Calculated properties

Formula, Symmetry, System, observed, Method, Remark, Result
SrPO3F, P21/c, "S substituting for F, 1 in 4", -, TASK, -, M_tot per cell 1 μ_B; maximum local spin moment 0.517 μ_B
Fr₈Hg₂AsP₃, #6, -, -, r²SCAN+D4+SOC, doubtful: it includes the strain energy of another functional's geometry, E_form -0.47 eV/atom
tungstenite (tungsten(IV) sulfide), #194, -, "WS2 (single layer, P63/mmc): hole mass 0.4 m_e (monolayer, film, 110 K, ARPES)", rev-vdW-DF2, -, harmonic average of the effective mass of holes over crystal directions 0.686 m_e
TlHgGaF₆, #149, "In dopant on a Tl site, 12.5% In", -, HISS, -, theoretical widest band gap in the vicinity of the Fermi level 3.777 eV; theoretical occupied-unoccupied gap 3.777 eV
rock salt scandium(III) nitride, #225, "Y dopant on a Sc site, 1 in 27", "undoped ScN (rock salt, Fm-3m): band gap 1.2 eV (ARPES)", hybrid DFT (HSE06), -, theoretical widest band gap in the vicinity of the Fermi level 0.912 eV; theoretical occupied-unoccupied gap 0.912 eV
Zr₂Sn (110), #139, 13.1 Å film, -, GAM, doubtful: it includes the strain energy of another functional's geometry, surface energy per unit area 1.63 J m-2
GdSeO3Cl, Pnma, "F substituting for O (2-fold site), 1 in 12", -, rMS-RPBEl, -, M_tot per cell 29 μ_B; maximum local spin moment 6.818 μ_B
Sc2Mn2PbSi, Imma, -, -, DFT-PBEsol, -, atomic volume 17.6 Å³/atom
K₂UO₄ (potassium monouranate), #65, "Nb dopant on a U site, 25% Nb", -, MS1, -, M_tot per cell 1.001 μ_B; maximum local spin moment 0.194 μ_B
L12 YTl₃ (111), -, 8.1 Å film, -, DFT (LDA), doubtful: it includes the strain energy of another functional's geometry, surface energy per unit area 0.83 J m-2
Zr₂Sb, #139, "neutral Zr vacancy (8-fold site), 30-atom cell", -, DFT-PBEsol, -, "near-Fermi-level density of states (DOS, window half-width ≈ 0.4 eV) 0.749 states/eV per atom"
ordered Ba₀.₂₅Sr₀.₇₅O₂, #25, -, -, DFT (r2SCAN), -, theoretical E_g 2.81 eV
MgLa₂YCo, #123, "neutral Co-on-La antisite defect, 30-atom cell", -, HISS, -, "near-Fermi-level density of states (DOS, window half-width ≈ 0.4 eV) 0.826 states/eV per atom; near-E_F spin polarization 1.01 %; M_tot per cell 2.425 μ_B; maximum local spin moment 2.247 μ_B"
Y₅ScSb₆, #12, -, -, hybrid DFT (HSE06), -, "near-Fermi-level density of states (DOS, window half-width ≈ 0.4 eV) 0.096 states/eV per atom"
Sr₂ZnO₂I₂, -, "Cl dopant on an O site in a sheet, 1 in 8", -, r²SCAN+D4, doubtful, E_vac − E_F 3.02 eV
ZrNbRuC (112̄0), #187, 4.7 Å film, -, hybrid DFT (HSE06), -, "near-Fermi-level density of states (DOS, window half-width ≈ 0.2 eV) 0.529 states/eV per atom"
PH₄Br (phosphonium bromide), #129, "2D form, 1 layer", -, HISS, -, electron affinity 1.62 eV
CoPt2Ni4, R3m, "(11-20) surface, 6.5 Å film", -, DFT (LDA), -, "near-Fermi-level density of states (DOS, window half-width ≈ 0.2 eV) 1.721 states/eV per atom; near-E_F spin polarization -69.05 %; maximum local spin moment 1.957 μ_B"
Mg₄In₃Ga₂, #12, "neutral In-on-Mg antisite defect (next to 1 Ga, 7 In and 4 Mg), 36-atom cell", -, r²SCAN+SOC, -, "near-Fermi-level density of states (DOS, window half-width ≈ 0.4 eV) 0.356 states/eV per atom"
Li2BaGeO4, I-42m, -, -, DFT-PBEsol, -, elastic stiffness c33 115.3 GPa; elastic stiffness c44 30.21 GPa; Poisson's ratio ν_H in the Hill approximation 0.314; longitudinal acoustic velocity (polycrystalline average) 5.289 km/s; aggregate shear-wave velocity V_S 2.755 km/s; Debye temperature (elastic) 392.2 K
Ga₆P₂As₃Sb, #25, "neutral P vacancy, 24-atom cell, from the pure elements", -, hybrid DFT (HSE06), doubtful: it includes the strain energy of another functional's geometry, formation energy 3.55 eV
Ag₂Cu₅ (112̄0), #166, 5.3 Å film, -, DFT (r2SCAN), -, E_vac − E_F 4.28 eV
Ti₂MoPd (110), #225, 8.8 Å film, -, EV93, -, E_vac − E_F 3.92 eV
Ti₂W₁₀AlCu₃, #42, -, -, BEEF-vdW, doubtful: it includes the strain energy of another functional's geometry, mixing enthalpy with respect to P4̄m2 TiW₅Al₂ and P4̄m2 TiW₅Cu₂ 11.03 meV per atom